[DFT-r2SCAN] TaVGeC in P-6m2: unscreened plasma energy of free electrons = 4.05 eV, least unscreened plasma energy over polarisations = 3.56 eV, lowest plasmon = 21.95 eV, sunlight absorbed by an opaque piece = 42 %, daylight through a 10 nm film = 26 %, width of hyperbolic range = 0.00 eV
[DFT-r2SCAN] Ir-Ga compound IrGa2 in Pnma, 193Ir Mössbauer spectrum: isomer shift against Ir metal (Ir) = -0.53 mm/s
[DFT-r2SCAN] Ba4BiSn3O12 in Im-3m: permittivity at 633 nm (ε1) = 4.8, permittivity at 633 nm (ε2) = 1.2
[r²SCAN+rVV10] AgSn2Bi in R-3m: electrons per atom (filled shells, Bi 6s) = 1.9, band centre from the Fermi level (filled shells, Bi 6s) = -10.89 eV, electrons per atom (filled shells, Bi 6p) = 3.0, band centre from the Fermi level (filled shells, Bi 6p) = -3.06 eV
[DFT-r2SCAN] calcium indium germanide Ca2InGe in P21/m: energy of formation = -0.65 eV/atom
[r²SCAN+rVV10] Rb2SiCl6 in Fm-3m: distance to the next valence band = 0.00 eV
[DFT-r2SCAN] PbMgCdO4 in Imma: mean electron mass = 0.24 m_e
[r²SCAN+SOC] Ba(N3)Br in P21/m: valence spin splitting = 0.00 meV, valence spin splitting coefficient α = 0.00 eV Å, conduction spin splitting = 0.00 meV, conduction spin splitting coefficient α = 0.00 eV Å
[DFT-r2SCAN] gold gallium sulfide AuGaS2 in I-42d: hole mass (in the ab plane) = 1.0 m_e, hole mass (along c) = 0.32 m_e
[DFT-r2SCAN] Lu-Pd compound Lu3Pd5 in Cmcm: plasma frequency = 3.83 eV, rms Fermi velocity = 5.77 ×10⁵ m/s, resistivity times mean free path = 20.6 ×10⁻¹⁶ Ω m², lowest plasma frequency = 3.03 eV, highest plasma frequency = 4.50 eV, resistivity times mean free path along best axis = 15.4 ×10⁻¹⁶ Ω m²
[DFT-HSE06] CsTe2O6 in Fd-3m: calculated band gap with spin-orbit coupling = 0.00 eV; vs measured: CsTe2O6 (R-3m): band gap = 1.36 eV (powder, diffuse reflectance)
[DFT-r2SCAN] CrPd6Ag in P4/mmm: bulk modulus = 164 GPa
[DFT-r2SCAN] Na3MoO4Cl in P4/nmm: electron density of states mass = 2.9 m_e, effective density of conduction states at 300 K = 1.2e+20 per cm³, distance to the next conduction band = 0.08 eV, hole mass = 18 m_e, hole density of states mass = 27 m_e, effective density of valence states at 300 K = 3.6e+21 per cm³
[DFT-HSE06] thallium yttrium neptunium telluride Tl3Y2NpTe6 in C2/m: calculated least direct gap = 1.73 eV
[DFT-r2SCAN] Mg-Ir-Sn compound Mg2Ir2Sn in C2/c: unscreened plasma energy of free electrons = 1.89 eV, least unscreened plasma energy over polarisations = 1.31 eV, lowest plasmon = 16.23 eV, sunlight absorbed by an opaque piece = 49 %, daylight through a 10 nm film = 26 %, width of hyperbolic range = 0.00 eV
[DFT-r2SCAN] copper indium sulfide CuIn5S8 in C2: mean electron mass = 0.20 m_e; vs measured: CuIn5S8 (alloy, Fd-3m): electron mass = 0.2 m_e (fit to temperature-dependent Hall data)